## orthorhombic Cu2GeSe3 [Imm2]
r2SCAN+rVV10 results
mean density of states in a window of roughly ±0.2 eV centred on E_F: 0.152 states/eV per atom

## Cs2Se3(100) slab [Cmc21], 16.2 Å slab
PBE results
theoretical E_g: 0.87 eV

## NbSSe [P63mc], ultrathin sheet, 4 layers thick
rev-vdW-DF2 results
mean density of states in a window of roughly ±0.2 eV centred on E_F: 0.912 states/eV per atom

## Ba3PbS4O12 [Pm]
optB88-vdW results
remark: doubtful: it includes the strain energy of another functional's geometry
heat of formation: -2.20 eV per atom

## InAl2GaO6 [R3]
r²SCAN results
Debye temperature (elastic): 699.4 K

## In2Ga2AlAs5 [Cm]
PBEsol results
remark: doubtful: the gap is so narrow that the bands may be inverted
m_e*: 0.02 m_e

## Li2TiMoO6 [R3], Zn_Li (6-fold site), x_Zn = 25%
TASK results
theoretical occupied-unoccupied gap: 0.000 eV

## Ti2TaNiPd2Ge3 [Amm2]
PBE results
heat of formation: -0.54 eV per atom

## CaMg2Sb2(0001) slab [P-3m1], 7.6 Å slab
HSE06@PBE results
theoretical smallest direct gap: 2.229 eV

## SrHfO3 [P4/mbm]
PBE results
heat of formation: -3.33 eV per atom
lab value: SrHfO3 (monoclinic): formation enthalpy = -1827 kJ/mol

## TlF-I [P4/nmm], ultrathin sheet, 2 layers thick
HSE06@PBE results
theoretical E_g: 4.19 eV

## orthorhombic PtSi(001) slab, 5.9 Å slab
rev-vdW-DF2 results
work function φ: 4.90 eV
lab value: PtSi (Pnma): work function = 5.4 eV (approximate mid-value of reported values)

## HfGe3O8 [P2/m]
PBEsol results
average volume per atom: 10.2 A^3/atom

## rock-salt RbBr(110) slab, 19.4 Å slab
PBE0@PBE results
theoretical smallest direct gap: 5.711 eV
lab value: bulk RbBr (Fm-3m): band gap = 7.2 eV

## InGaSe2 [P3m1], ultrathin sheet, thickness 1 layer
PBE+D3(BJ) results
energy of cleavage: 0.30 J/m²

## Cd3Se2Te [P3m1], Sb_Se (site 1 of 4), x_Sb = 25%
PW91 results
theoretical occupied-unoccupied gap: 0.000 eV

## HfMoN2 [P3], neutral V_Mo (3-fold site), 36-atom supercell, elemental reference states
r2SCAN+rVV10 results
remark: doubtful: it includes the strain energy of another functional's geometry
E_form: 4.10 eV

## ScAgBr4 [P2/m]
PBE+D3(BJ) results
theoretical smallest direct gap: 1.347 eV

## Bi2SSeTe [R3m], ultrathin sheet, 2 layers thick
HSE06@PBE results
remark: doubtful
ionization potential (IP): 5.96 eV

## In4P3As(010) slab [Cm], 8.4 Å slab
r²SCAN results
ionization potential (IP): 5.53 eV

## Al4As3Sb [Amm2]
PBEsol results
average volume per atom: 24.4 A^3/atom

## PdPtS2 [Pmm2], Cu_Pt (site 2 of 2), on 1 of 8 sublattice sites
PBEsol results
substitutional energy: 0.64 eV

## ScMn2S3 [Immm]
PET-OMat-S (machine-learned potential) results
heat of formation: -1.01 eV per atom

## MgPb2Br6 [P-31m]
PBEsol results
average volume per atom: 31.6 A^3/atom

## Bi2SbAsSe3Te3 [Pm]
PBE+D3(BJ) results
mixing enthalpy with respect to Pm Bi2Sb2Se3Te3 and Pm Bi2As2Se3Te3: -8.226 meV/atom

## Ga2AlPAs2 [P3m1]
PET-OMAD-S (machine-learned potential) results
remark: without LO-TO splitting
top zone-centre optical mode: 418 1/cm

## cassiterite (SnO2), (100) surface, 9.5 Å slab
HSEsol results
ionization potential (IP): 9.31 eV
lab value: SnO2 (P42/mnm): ionisation energy = 8.6 eV

## BeZnO2 [I-42d]
PBEsol results
cell parameter a: 4.254 Å
unit-cell edge length c: 7.937 Å
crystal density: 4.920 g/cm^3
⟨d_NN⟩: 1.737 Å
shortest interatomic distance: 1.659 Å

## SnPt2S6, As_S (next to 1 Pt and 2 Sn) in a sheet, on 1 of 18 sublattice sites
HSE03 results
remark: doubtful
electron affinity (EA): 5.79 eV

## Co, film, in (111) orientation,, approximately 8 Å thick, with Pd on the outermost Co sites
RPBE results
mean density of states in a window of roughly ±0.2 eV centred on E_F: 0.853 states/eV per atom
spin polarisation near the Fermi level: -54.17 %
maximum spin magnetic moment on a single atom: 1.746 Bohr magnetons

## CdHg3SeTe3 [Cm]
PET-OMat-S+D3(BJ) (machine-learned potential) results
VRH shear modulus G: 11.34 GPa
isotropic Young's modulus in the Voigt–Reuss–Hill (VRH) scheme: 31.03 GPa
maximum phonon frequency at Γ (simulation cell): 162.0 1/cm
mixing enthalpy with respect to Cm Cd4SeTe3 and Cm Hg4SeTe3: -3.549 meV/atom
Hill-averaged Poisson ratio: 0.368
aggregate compressional wave velocity V_P: 2.734 km/s

## In2Ga3P5 [Cm], (010) surface, 4.0 Å film
PET-MAD-S 1.6 (machine-learned potential) results
surface energy σ: 0.64 J/m²